Computed values

r²SCAN predicts that rhombohedral CrB₃ in R3̄m, No. 166 has a lattice parameter along the a axis of 2.916 angstrom, a c of 24.09 angstrom, a density of 4.740 g cm⁻³ and a mean NN distance of 1.803 angstrom.
PBEsol gives monoclinic Rb₂Si₂Se₅ in C2/c, No. 15 (-3.6% (001) biaxial strain) an E_strain of 5.050 meV/atom and an avg. in-plane stress (+ = tension) of -0.782 GPa.
HSE06 gives trigonal WPt₂SSe₅ in P3m1, No. 156 a computed band gap of 0.0 eV.
AM05 gives tetragonal CrNi₆Si in P4/mmm, No. 123 (remark: doubtful: it includes the strain energy of another functional's geometry) a formation enthalpy of -0.3 eV/atom.
PET-OMat-S (machine-learned potential) gives hexagonal GdCu₂Al₃ in P6/mmm, No. 191 a Hill shear modulus of 63.82 GPa, an E_VRH of 155.8 GPa, a C11 of 162.6 GPa, a C12 of 48.79 GPa, a C13 of 56.38 GPa and a C33 of 190.5 GPa.
GW (G0W0 from PBEsol) gives pyrite-type GeN₂ a computed band gap of 3.7 eV.
LDA (VWN) predicts that trigonal Ga₂AlN₂As in P3m1, No. 156 (same cell size and shape as Ga₂AlN₂P) has a near-Fermi-level density of states (DOS, window half-width ≈ 0.2 eV) of 0.156 states/eV per atom.
PET-OMAD-S (machine-learned potential) gives rhombohedral Ga₄Al₃P₄As₃ in R3m, No. 160 a formation enthalpy of -0.4 eV/atom.
PET-OMat-S (machine-learned potential) predicts that monoclinic Ta₂O₅ in C2/m, No. 12 has a mean atomic volume of 19 Å3/atom. In experiments on Ta2O5 (Pmmm), the volume is 12.73 Å³/atom (diffraction).
PBEsol gives rhombohedral SbTiO₃ in R3m, No. 160 a formation enthalpy of -2.1 eV/atom.
EAM (force field) gives tetragonal FePd₃Ni₁₂ in P4/mmm, No. 123 a Hill shear modulus of 64.11 GPa, an E_VRH of 169.4 GPa, a C11 of 207.5 GPa, a C12 of 133.4 GPa, a C13 of 135.4 GPa and a C33 of 197.9 GPa.
OFR2 gives tetragonal Hf₄MoC₂N₃ in I4mm, No. 107 a formation enthalpy of -1.4 eV/atom.
HSE06 predicts that rhombohedral RbScSSe in R3m, No. 160 (same cell size and shape as KScSSe) has a B_0 of 60 GPa.
PBEsol gives rhombohedral Sr₂CoGe in R3m, No. 160 a near-Fermi-level density of states (DOS, window half-width ≈ 0.2 eV) of 1.030 states/eV per atom.
r²SCAN gives monoclinic Y₄ZnPdAu₂Al₈ in Cm, No. 8 (+3% uniaxial strain parallel to [001]) a mean atomic volume of 19 Å3/atom.
HISS gives FeCoPtAu5 in Pmm2 a mean atomic volume of 16 Å3/atom.
WC gives CaTl2Bi2 in P63/mmc a near-Fermi-level density of states (DOS, window half-width ≈ 0.2 eV) of 0.305 states/eV per atom.
HSE06 gives NpSe in Pm-3m a computed band gap of 0.0 eV.
HSE06 predicts that monoclinic Ag₃BiSe₄ in Pc, No. 7 (remark: doubtful: it includes the strain energy of another functional's geometry) has an energy relative to the I4̄2m ordering of 67.66 meV/atom.
PET-OMat-S (machine-learned potential) predicts that A15 Mo₃Pt in Pm3̄n, No. 223 has a mean atomic volume of 16 Å3/atom. In the lab, it shows a volume of 15.50 Å³/atom (diffraction).
LDA predicts that trigonal TaTi₃Bi₂P₂ in P3m1, No. 156 has a B_0 of 130 GPa.
GW (G0W0 from HSE06) gives orthorhombic Cd₃HgSe₄ in Pmm2, No. 25 a computed band gap of 1.0 eV.
PET-MAD-S 1.6+D3(BJ) (machine-learned potential) gives trigonal KCdInCl₆ in P312, No. 149 a C44 of 9.88 GPa, a ν (Hill average) of 0.319, a polycrystalline P-wave velocity of 3.168 km/s, a speed of sound (shear waves, polycrystal) of 1.632 km/s and an elastic-constant Debye temperature T_D of 178.1 K.
r²SCAN gives trigonal Cu₂Al₃ in P3̄m1, No. 164 (-1.6% (101̄0) biaxial strain) a near-Fermi-level density of states (DOS, window half-width ≈ 0.2 eV) of 0.214 states/eV per atom, an E_strain of 5.660 meV/atom and an avg. in-plane stress (+ = tension) of -3.850 GPa.